rock-salt PbSe [Fm-3m] / PBE / V/N: 30.1 Å3/atom; vs measured: volume 28.67 Å³/atom (298 K, diffraction)